Simulation summary

According to DFT-r2SCAN, Ta2W5 (R-3m) has a mass per unit volume of 18.53 g/cm³, a decomposition energy (negative if stable) of 3 meV/atom, an E_coh of 8.07 eV per atom and a total density of states (TDOS) at EF of 0.35 per eV per atom.
According to DFT-r2SCAN, the (110) surface of TaNi4P2 (P42/mnm) (no spin) has a surface energy of 2.05 J/m2.
At the DFT-r2SCAN level, Zr5C3N2 (R-3m) shows a mean atomic volume of 12.7 Å^3/atom.
At the r2SCAN0 level, Lu2Hf2O7 (C2/m) shows a theoretical electronic band gap of 6.78 eV.
At the r2SCAN+U+rVV10 level, Ca2V3O8 (C2/m) shows a mass per unit volume of 3.87 g/cm³ and a decomposition energy (negative if stable) of 26 meV/atom.
According to GW (G₀W₀@r2SCAN), wurtzite AlN (P63mc) has a theoretical electronic band gap of 6.40 eV. In experiments on AlN (P63mc), the band gap is 6.2 eV (wurtzite, 300 K, direct).
At the DFT-r2SCAN level, Th7Ir3 (P63mc) shows an intrinsic resistivity at 300 K of 264.0 μΩ-cm.
At the r2SCAN+rVV10 level, Bi2WO6 (Aea2) shows a mean atomic volume of 13.6 Å^3/atom. Experimentally, Bi2WO6 (Pca21) has a volume of 13.53 Å³/atom (296 K, diffraction).
At the DFT-r2SCAN level, MgBeSn2P4 (I-4) shows a mass per unit volume of 3.67 g/cm³ and an E_coh of 3.52 eV per atom.
According to r2SCAN+U, NaNi2IO6 (R3) has a largest atomic magnetic moment of 1.70 μB, a μ_0M_s of 0.00 T and an energy gain of the FM state over the most stable alternative spin configuration of -28 meV per magnetic atom.
According to DFT-r2SCAN, Sr2Ta5O9 (P4/mmm) has a photon-energy span of the optically clear window above the lowest-lying plasmon mode of 0.00 eV, a spectral bandwidth of optical hyperbolicity of 0.62 eV, a chroma C* of 7, a L* of 60, an a* (redness/greenness) of 6 and a CIELAB b* of -3.
At the r2SCAN+U level, Mn2FeTaO6 (R3) shows a largest atomic magnetic moment of 4.18 μB, a μ_0M_s of 0.00 T and an energy gain of the FM state over the most stable alternative spin configuration of -64 meV per magnetic atom.
According to strained cells' levels (r2SCAN, without spin-orbit coupling), KLiO (Cmce) (temperature: 300, bands: hse06, carriers: electrons, doping: 19) has a CBM deformation potential E_def of 2.8 eV.
According to PBE0, PbZrO4 (I41/a) has a mean atomic volume of 12.0 Å^3/atom.
According to Meep, on r2SCAN+U with the gap of HSE06, Mg3Se4O10Cl2 (C2/m) has an extinction ratio of the wire-grid polarizer at 193 nm of 13.6 dB and a WGP transmittance T at λ = 193 nm of 47 %.
At the r2SCAN+rVV10 level, zinc-blende Ge0.5Si0.5 (F-43m) shows a K0 of 86 GPa.
At the r2SCAN+rVV10 level, ordered MgGeAs0.5P1.5 (C2) shows a net magnetic moment μ of 0.00 μB per atom.
At the r2SCAN+rVV10 level, Sr4Nb3O10 (I4/mmm) shows a rigidity modulus of 79 GPa and a Young's modulus (Y) of 206 GPa.
At the r2SCAN+DMFT at 600 K with a fixed double counting, paramagnetic, with an assumed rate for phonons level, ZrCoSi (Pnma) (remark: with mostly assumed scattering) shows a ρ(T = 600 K) calculated within DMFT of 110.6 μΩ-cm and a paramagnetic-state thermoelectric power at 600 K from dynamical mean-field theory of 7 uV/K.
According to DFT-r2SCAN, LaRuGe2 (P21/m) has a net magnetic moment μ of 0.00 μB per atom.
At the DFT-r2SCAN level, LaZnGa (C2/m) shows a ΔHf of -0.61 eV per atom.
At the DFT-r2SCAN level, a RbAg2AsS4(010) slab (I222) shows a surface energy of 0.17 J/m2.
At the r2SCAN0 level, trirutile-type Li2GeF6 shows an ε(0) of 6.0.
According to DFT-r2SCAN, GeNb2O6 (C2/c) has a mean atomic volume of 12.7 Å^3/atom.